## Mo1 S2 Se2 W1 (Cm), two-dimensional crystal, 2-layer slab
PBE+D3(BJ) results
remark: doubtful
ionization energy: 4.72 eV

## pyrite-type iridium ditelluride
GGA-PBE results
lattice constant a: 6.541 Å
experimental value: a = 6.432 Å (powder)

## Janus SnSSe (P3m1), sheet, 1 layer
r²SCAN+D3(BJ) results
remark: doubtful
electron affinity: 5.10 eV

## zirconium carbosulfide MAX phase (11-20) surface, 8.5 Å thick film
revPBE results
remark: doubtful: it includes the strain energy of another functional's geometry
surface energy: 2.14 J/m2

## C2 Si1 Ti1 (11-20) surface (P3m1), 9.7 Å thick film
GGA-PBEsol results
mean distance to the nearest neighbour: 1.879 Å
distance between the film's outermost nuclei: 8.446 Å
shortest distance between two atoms: 1.792 Å

## GaAlNAs (P3m1), neutral Al-on-Ga antisite (4-fold site), 32-atom cell, from the pure elements
r²SCAN+D3(BJ) results
remark: doubtful: it includes the strain energy of another functional's geometry
formation energy: -1.58 eV

## 4H-silicon carbide
SevenNet-l3i5 (machine-learned potential) results
volume: 10.5 Å³/atom
experimental value: SiC (27-layer polytype, R3m): volume 10.34 Å³/atom (diffraction)

## L12 Fe₃Ni (111) surface (Pm-3m), 10.0 Å thick film
GGA-PBEsol results
surface energy: 2.59 J/m2

## tantalum digermanide (P6₂22)
vdW-DF-cx results
density of states within about 0.2 eV of the Fermi level: 0.373 states/eV per atom

## L11 NiCu (11-20) surface (R-3m), 5.0 Å thick film
GGA-PBEsol results
surface energy: 2.87 J/m2

## WMo₂ intermetallic (Cmmm), (010) surface, 20.0 Å thick film
GGA-PBEsol results
density of states within about 0.2 eV of the Fermi level: 0.671 states/eV per atom

## Mn2PtNi5 (P4/mmm), neutral Ni vacancy (next to 4 Mn, 6 Ni and 2 Pt), 32-atom cell
GGA-PBEsol results
remark: doubtful
density of states within about 0.4 eV of the Fermi level: 1.042 states/eV per atom
spin polarisation near the Fermi level: 14.00 %

## titanium tin sulfide (TiSnS₄) (Imma), (110) surface, 5.1 Å thick film
HSE06 hybrid DFT results
computed smallest direct gap: 1.794 eV

## MgCu₂ Laves phase, neutral oxygen interstitial, 24-atom host supercell, Mg-rich regime
GGA-PBE results
formation energy: -1.92 eV

## titanium indium aluminum carbide (Ti₄InAlC₂) (P-6m2), silicon substitutional on aluminum, 1 of 4 replaced
GGA-PBE results
remark: doubtful: it includes the strain energy of another functional's geometry
substitution energy: -0.34 eV

## titanium zinc silicide (Ti₂ZnSi) (Pmmm), (110) surface, 8.9 Å thick film
GGA-PBEsol results
surface energy: 1.84 J/m2

## tetragonal hafnium oxide (100) surface, 3.6 Å thick film
PBE0@PBE results
electron affinity: 1.31 eV
experimental value: HfO2 (phase not stated): electron affinity 2.7 eV

## Ti3Sn2Sb2 (C2/m), (100) surface, 13.1 Å film
GGA-PBE results
surface energy: 1.33 J/m2

## chalcopyrite zinc germanium phosphide (I-42d)
TASK results
computed band gap: 1.83 eV
experimental value: band gap 2.2 eV (chalcopyrite, 0 K, direct)

## bct indium (100) surface, 13.4 Å thick film
PBEsol+D3(BJ)+SOC results
density of states within about 0.2 eV of the Fermi level: 0.465 states/eV per atom

## GaAlN2 (R3m), (11-20) surface, 9.5 Å film
WC results
remark: doubtful: it includes the strain energy of another functional's geometry
surface energy: 2.19 J/m2

## magnesium zinc oxide (Mg₂ZnO₃) (Immm), (001) surface, 13.6 Å thick film
r2SCAN meta-GGA results
electron affinity: 2.59 eV

## Ru2Co3Si5 (P4/mmm)
GGA-PBE results
remark: doubtful: it includes the strain energy of another functional's geometry
formation energy: -0.44 eV/atom

## Bi1 Sb1 Te3 (P2/m)
MACE-MPA-0 (machine-learned potential) results
remark: doubtful: it includes the strain energy of another functional's geometry
formation energy: -0.21 eV/atom

## monoclinic zirconia (001) surface, 10.3 Å thick film
PET-OMat-S (machine-learned potential) results
remark: doubtful
surface energy: 1.23 J/m2
experimental value: ZrO2 (monoclinic, P21/c): mean surface energy 1.9 J/m² (surface enthalpy, derived from experimental data)

## tetragonal CuZr₂ (110) surface, 4.5 Å thick film
MS2 results
density of states within about 0.2 eV of the Fermi level: 1.512 states/eV per atom

## S1 Se3 Ta2 (P3m1)
rev-vdW-DF2 results
density of states within about 0.4 eV of the Fermi level: 0.490 states/eV per atom

## niobium tungsten molybdenum carbide (NbW₂Mo₂C₅) (P3m1), neutral tungsten antisite on the niobium site, pure-element reservoirs, 40-atom supercell
r2SCAN meta-GGA results
formation energy: 0.10 eV

## indium aluminum nitride (InAlN₂) (R3m), (11-20) surface, 9.9 Å thick film
HSE06@PBE results
computed band gap: 1.97 eV
experimental value: Al0.5In0.5N (alloy, wurtzite, P63mc): optical gap 2.56 eV (film, sputtered on sapphire, degenerate n-type 10^20-10^21 cm-3, Burstein-Moss shifted)

## wurtzite silver bromide (11-20) surface (P6₃mc), 13.1 Å thick film
r2SCAN meta-GGA results
ionization energy: 6.42 eV
experimental value: AgBr (Fm-3m): ionisation energy 6 eV (photoemission threshold)

## magnesium carbonate (110) surface (Pnma), 7.0 Å thick film
GGA-PBE results
surface energy: 0.62 J/m2

## ZnSiN2 (R-3m), neutral Si-on-Zn antisite, 28-atom cell
GGA-PBEsol results
mean outward shift of the defect site's first shell of neighbours: 0.010 Å
largest shift of a host atom: 0.068 Å